Simulation summary

a photodiode's simulation (drift-diffusion, with HSE06's gap and AMSET on r2SCAN's bands) run on CsInS2 [C2/c] finished: η × f_3dB = 0.00 GHz, quantum efficiency at a wavelength of 580 nm = 0.00 %
r2SCAN+rVV10 run on BiSbTeSe2 [R3m] finished: calculated E_g (freestanding monolayer) = 1.06 eV
r2SCAN+U run on double perovskite NiMnSc2O6 (remark: without scattering by spins) finished: a-axis lattice thermal conductivity κ_lat at 300 K (r2SCAN+U, phonon BTE) = 5.18 W/(m·K), κ_lat,b (300 K, BTE, r²SCAN+U) = 5.29 W/(m·K), κ_ph ∥ c (300 K, BTE, r2SCAN with Hubbard U) = 4.78 W/(m·K), largest principal value of the r2SCAN+U BTE lattice thermal conductivity tensor at 300 K = 5.29 W/(m·K), average κ_L at 300 K without isotope scattering (r2SCAN+U, phonon BTE) = 5.01 W/(m·K)
HSEsol run on Ba5Bi2O2 [Cc] finished: average volume per atom = 34.9 Å3/atom
optB86b-vdW run on orthorhombic GeSe finished: density = 5.41 g cm⁻³, energy relative to competing phases = 6 meV atom⁻¹; vs observed: density = 5.52 g/cm³ (orthorhombic)
DFT-HSE06 run on HgBeS2 [I-42d] finished: lattice thermal conductivity κ_a at 300 K (Boltzmann transport, HSE06 hybrid functional) = 2.79 W/(m·K), lattice contribution to the thermal conductivity along b at 300 K (Boltzmann transport, HSE06 hybrid functional) = 2.79 W/(m·K), HSE06 lattice thermal conductivity κ_lat in the c direction at 300 K from the phonon Boltzmann equation = 2.32 W/(m·K), phonon mean free path at 50% cumulative lattice thermal conductivity at 300 K (BTE, HSE06) = 42.8 nm, average isotopically pure lattice thermal conductivity at 300 K (BTE, HSE06) = 2.65 W/(m·K), proportion of heat-carrying phonon scattering due to 4-phonon interactions at 300 K (Peierls-Boltzmann equation, HSE06 hybrid functional) = 21.5 %
r2SCAN, from the optical spectrum run on Mg5Ta3N8 [R-3m] finished: Drude plasma energy ħω_p = 3.33 eV
r2SCAN+U run on Ni3O4 [Cmmm] finished: heat of formation = -1.06 eV per atom
r2SCAN+rVV10 run on Tl2AlF5 [P4/mmm] finished: net magnetization = 0.00 μ_B/atom
DFT-HSE06 run on La3Au3Sb4 [I-43d] finished: average volume per atom = 26.3 Å3/atom
rev-vdW-DF2 run on Y8CN3 [R-3m] finished: net magnetization = 0.00 μ_B/atom
G0W0 with spin-orbit coupling run on Rb2TiTeO6 [R3] finished: calculated E_gap = 4.73 eV
r2SCAN+rVV10 run on Pb3GeO5 [P2_1] finished: heat of formation = -1.51 eV per atom
DFT-r2SCAN run on Li2CN2 [I4/mmm] finished: highest Γ-point phonon frequency without LO–TO splitting = 2058 cm⁻¹, wavenumber of the most intense Raman band in the 700–1400 cm⁻¹ region = 1317 cm⁻¹, Raman efficiency of the most intense line between 700 and 1400 cm⁻¹ = 126.0 10⁻⁹ per cm and steradian, Raman area ratio A_peak/A_total (strongest peak within 700–1400 cm⁻¹ over full spectrum) = 58 %, total Raman scattering efficiency in the 700–1400 cm⁻¹ range (excluding LO modes) = 126.0 10⁻⁹ per cm and steradian; vs observed: highest zone-centre phonon = 2035 cm⁻¹ (powder, diffuse-reflectance FTIR)
r2SCAN+U run on 9R-BaMnO3 [R-3m], (01-12) surface finished: γ_surf = 1.08 J m⁻²
DFT-r2SCAN run on Th5Ge4S(310) surface [I4/m] finished: γ_surf = 0.92 J m⁻²
B3LYP run on CdZn2O3 [Cc] finished: ε_s = 9.5
r2SCAN+rVV10 run on KPb4S5(110) surface [I4/m] finished: work function Φ = 4.16 eV
DFT-r2SCAN run on Pd14GaSi [P4/mmm] finished: average volume per atom = 14.7 Å3/atom
DFT-r2SCAN run on Y2CuSn6 [Cmmm] finished: net magnetization = 0.00 μ_B/atom
DFT-r2SCAN run on Tb4RuTe [Pnma] finished: density = 9.05 g cm⁻³, energy relative to competing phases = 11 meV atom⁻¹, electronic DOS g(E_F) = 0.69 per eV per atom
DFT-r2SCAN run on MnSb2O4 [P42/mbc], (110) surface finished: ionization energy = 4.62 eV
DFT-HSE06 run on SrSn3Te4 [R-3m] finished: position of the strongest Raman peak (HSE06) = 66 cm⁻¹, Raman scattering efficiency of the strongest peak above 50 cm⁻¹ (HSE06) = 16145.8 10⁻⁹ per cm and steradian, HSE06 Raman efficiency summed over all non-longitudinal modes above 50 cm⁻¹ = 31548.0 10⁻⁹ per cm and steradian, fraction of the total integrated Raman intensity in the strongest peak (HSE06) = 51 %, highest Γ-point phonon frequency without LO–TO splitting (HSE06) = 146 cm⁻¹
DFT-r2SCAN run on ScGa(BO3)2 [R-3] finished: κ_L along a at 300 K (BTE, r2SCAN) = 15.20 W/(m·K), component of the lattice thermal conductivity tensor along b at 300 K (DFT-r2SCAN, BTE) = 15.20 W/(m·K), c-axis lattice thermal conductivity at 300 K from the Boltzmann transport equation with r2SCAN = 12.77 W/(m·K), thermal-conductivity-weighted median phonon mean free path at 300 K from r2SCAN BTE calculations = 41.0 nm, lattice contribution to the thermal conductivity at 300 K (directional average, single isotope per element, r2SCAN + BTE) = 14.60 W/(m·K), four-phonon scattering rate of heat-carrying phonons normalized to their total rate at 300 K (Boltzmann equation, r2SCAN functional) = 3.0 %